Computed values

[PBE+U] Sr2MnCu2O5 (Cmmm): net moment = 0.00 μB per atom
[r²SCAN] InCoVF6 (P42nm): net moment = 0.00 μB per atom
[PW91] TiVO4 (I-4m2), +3.6% biaxial strain in the (001) plane, other dimensions held: net moment = 0.17 μB per atom
[LDA+U] WTi2VO8 (Pm): net moment = 0.17 μB per atom
[LDA] Co3C (Pnma), -3.6% uniaxial strain along [100], other dimensions held: net moment = 0.72 μB per atom
[LDA] Fe4SnGe7 (Amm2), +2% biaxial strain in the (100) plane, other dimensions held: net moment = 0.47 μB per atom
[GGA-PBEsol] CdNiTiTe4, atomically thin sheet, +1% equibiaxial in-plane strain: net moment = 0.01 μB per atom
[GGA-PBEsol] Fe5Co2Pt2Ni (P4/mmm), +1% uniaxial strain along [110]: net moment = 1.83 μB per atom
[HSE03] Mn2PBr (P3m1), keeping the Mn2PI lattice: net moment = 0.00 μB per atom
[r²SCAN] Fe (Im-3m): net moment = 2.65 μB per atom [experimental value: saturation moment per atom 2.22 μB (ground state)]
[LDA] Pt3Fe (C2/m): net moment = 0.95 μB per atom [experimental value: Pt3Fe (disordered fcc, Fm-3m): saturation moment per atom 1 μB (disordered by cold working, low temperature)]
[GGA-PBEsol] Pb2FeNbO6 (Pmm2), FM state: net moment = 0.39 μB per atom
[GGA-PBE] Mn2FePt3 (Pmmm) (remark: not the ground state): net moment = 1.86 μB per atom
[r2SCAN+rVV10] W5Co (Cmmm): net moment = 0.38 μB per atom
[GGA-PBEsol] FeCoNi2 (R-3m), -0.5% biaxial strain in the (0001) plane: net moment = 1.37 μB per atom
[rSCAN] anti-ThCr2Si2-type Er2BiO2, 4 GPa: net moment = 1.15 μB per atom
[MS2] L12 MnPt3: net moment = 1.08 μB per atom [experimental value: saturation moment per atom 1.01 μB]
[PBE+U] CsRb2Mn2F9 (P6_3/mmc): net moment = 0.57 μB per atom
[GGA-PBEsol] Mn2FeTe3 (R32), -0.75% biaxial strain in the (0001) plane: net moment = 1.62 μB per atom
[PW91] CoCuPt (P63/mmc): net moment = 0.70 μB per atom
[GGA-PBE] L21 Co2MnGa: net moment = 1.03 μB per atom [experimental value: saturation moment per atom 1.01 μB (L21, spontaneous magnetisation at 4.2 or 5 K)]
[r²SCAN] MnRu3 (P4/mmm), keeping the MnNi3 lattice: net moment = 0.00 μB per atom
[GGA-PBEsol] La4PdNiO8 (C2/m) (remark: not the ground state): net moment = 0.08 μB per atom
[GGA-PBE] PdNi (R-3m): net moment = 0.54 μB per atom
[LDA] NbCo2Ge (Fm-3m), 8 GPa: net moment = 0.32 μB per atom
[GGA-PBE] CoAg2Cu (P-6m2): net moment = 0.43 μB per atom
[vdW-DF-C09] Sr2RuSnO6 (I4/m), +1% [001] uniaxial strain: net moment = 0.20 μB per atom
[GGA-PBEsol] Cs2GdAgCl6 (Fm-3m): net moment = 0.70 μB per atom
[GGA-PBEsol] Hf3Ti2Ga3 (P63/mcm), +0.8% biaxial strain in the (0001) plane: net moment = 0.07 μB per atom
[HSE06] Cr2O3 (R-3c), +2.25% uniaxial strain along [11-20]: net moment = 0.00 μB per atom
[vdW-DF-cx] MnMg3SeTe3 (Amm2), 4 GPa: net moment = 0.62 μB per atom
[GGA-PBE] WVO4 (Cmmm): net moment = 0.35 μB per atom